Calculations on Ni (Im-3m) with PBE yield an average volume per atom of 11.0 Å³/atom. Measurements on Ni (Fm-3m) find a volume of 10.94 Å³/atom (293 K, diffraction). Calculations on Mn2Fe2PdNi11 (#38) (+2% (100) biaxial strain) with PBEsol yield an average volume per atom of 11.2 Å³/atom. Calculations on LiY2Pt (#225) with SCAN yield an average volume per atom of 21.5 Å³/atom. Calculations on Co5Ag2Cu (P3m1) with PBEsol yield an average volume per atom of 12.3 Å³/atom. Calculations on TiTa2Nb2N5 (C2/m) (-0.5% biaxial strain in the (001) plane) with PBE yield an average volume per atom of 10.5 Å³/atom. Calculations on HfVO4 (#65) with PBEsol yield an average volume per atom of 11.0 Å³/atom. With PBE+D3(BJ), we obtain for AlB5N6 (#155) an average volume per atom of 9.4 Å³/atom. With vdW-DF, we obtain for CaF2-type CoSi2 (-2% (001) biaxial strain) an average volume per atom of 13.3 Å³/atom. Experimentally, unstrained CoSi2 (Fm-3m) has a volume of 12.87 Å³/atom (diffraction).